## ordered Hf₀.₅Zr₀.₅O₂ (R3̄m, no. 166), 3 GPa
MACE-MPA-0 (machine-learned potential) results
lowest zone-center optical phonon frequency (negative if imaginary): 96.44 cm-1

## W₃O₈ (Cmmm, no. 65), -1.5% biaxial strain parallel to (001)
PBE results
a-axis lattice constant: 6.445 Å
lattice constant b: 10.13 Å
c-axis lattice parameter: 3.818 Å
theoretical density: 9.049 g/cm3
avg. NN distance rNN: 1.907 Å
minimum first-shell distance around W: 1.882 Å

## In₂Al₃NP₄ (Cm, no. 8), +1% biaxial strain parallel to (010)
MACE-MPA-0 (machine-learned potential) results
strain energy: 2.189 meV/atom
average of the two in-plane principal stresses (tension taken as positive): 1.726 GPa

## WTeO6 (Pmma)
PBEsol results
DOS near EF (about ±0.4 eV): 0.070 states/eV per atom

## TiFeH2 (Cmmm)
PBEsol results
remark: doubtful
volume per atom: 7.2 A^3/atom
measured: TiFeH2 (P2/m): volume 7.78 Å³/atom (diffraction)

## Al4Se3S (P3m1), +2.4% biaxial strain in the (0001) plane
MACE-MPA-0+D3(BJ) (machine-learned potential) results
volume per atom: 24.7 A^3/atom

## ordered Sn₀.₅Ge₀.₅C₇ (Imm2, no. 44)
PET-MAD-S 1.6 (machine-learned potential) results
remark: without LO-TO splitting
highest Γ-point phonon frequency: 1195 cm-1

## HfCo2NiSi4 (Pm)
LAK results
DOS near EF (about ±0.2 eV): 0.521 states/eV per atom

## PbSiC₂ (P6₃mc, no. 186)
GW (G₀W₀@PBE) results
theoretical band gap: 1.18 eV

## ordered Sn₀.₅Ge₀.₁Si₀.₄ (R3m, no. 160), -1% biaxial strain parallel to (112̄0)
PBEsol results
relative change in the (112̄0) interplanar spacing: 0.976 %

## BaPbSn₂O₆ (Amm2, no. 38), under biaxial strain of -4.5% in the (100) plane, other dimensions fixed
PET-OMat-S (machine-learned potential) results
strain energy: 65.19 meV/atom
average of the two in-plane principal stresses (tension taken as positive): -18.34 GPa

## TiTaGeSi₃ (C2, no. 5), 4.5 GPa
PBE results
volume per atom: 14.5 A^3/atom

## HfZrSe4, sheet, +3% biaxial strain in its plane
PBE results
theoretical direct band gap: 0.853 eV

## FeNiB₂ (Pmn2₁, no. 31), [100] axis strained uniaxially by +0.75%
PBE results
a-axis lattice constant: 3.095 Å
lattice constant b: 5.177 Å
c-axis lattice parameter: 3.959 Å
theoretical density: 7.128 g/cm3
avg. NN distance rNN: 1.969 Å
minimum first-shell distance around Ni: 2.132 Å

## ordered Co₂Hf₀.₅Zr₀.₅Si₂ (C2/m, no. 12)
PBE results
a-axis lattice constant: 10.33 Å
lattice constant b: 3.736 Å
c-axis lattice parameter: 7.469 Å
theoretical density: 7.632 g/cm3
avg. NN distance rNN: 2.367 Å
∠(a, c) of the conventional cell: 111.2 degrees

## Mn₃Co₂NiSi₆ (Cmmm, no. 65)
r2SCAN results
DOS near EF (about ±0.4 eV): 0.395 states/eV per atom
spin polarization around the Fermi energy: 1.53 %
maximum spin magnetic moment on a single atom: 2.039 Bohr magnetons

## wurtzite AlSb
r2SCAN results
volume per atom: 29.6 A^3/atom
measured: AlSb (F-43m): volume 28.86 Å³/atom (diffraction)

## ordered In₀.₇₅Ga₀.₂₅P (I4̄3m, no. 217)
LDA results
DOS near EF (about ±0.2 eV): 0.388 states/eV per atom

## BiInO₂S (I4mm, no. 107)
vdW-DF-cx results
formation energy from the elements: -1.05 eV atom⁻¹

## Fe3Ir4Ni2Si3 (P-3m1)
AM05 results
remark: doubtful: it includes the strain energy of another functional's geometry
formation energy from the elements: -0.31 eV atom⁻¹

## TiNbCAl (R3m, no. 160)
PET-MAD-S 1.6 (machine-learned potential) results
G_VRH: 100.8 GPa
Young's modulus (Voigt–Reuss–Hill average): 248.2 GPa
C11: 311.5 GPa
C12: 65.77 GPa
C13: 95.36 GPa
C33: 246.9 GPa

## MgCdZnTe₃ (P3m1, no. 156)
SevenNet-l3i5 (machine-learned potential) results
remark: without LO-TO splitting
highest Γ-point phonon frequency: 243 cm-1

## GeSi2 (Imma)
PBEsol results
longest Si–neighbour distance in the first coordination sphere: 2.407 Å

## GaAlO₃ (R3m, no. 160), -3% strain along [11̄00], no Poisson relaxation
HSE06@PBE results
theoretical direct band gap: 3.840 eV
measured: GaAlO3 (alloy, R-3c): band gap 6.45 eV (film, XPS energy-loss onset)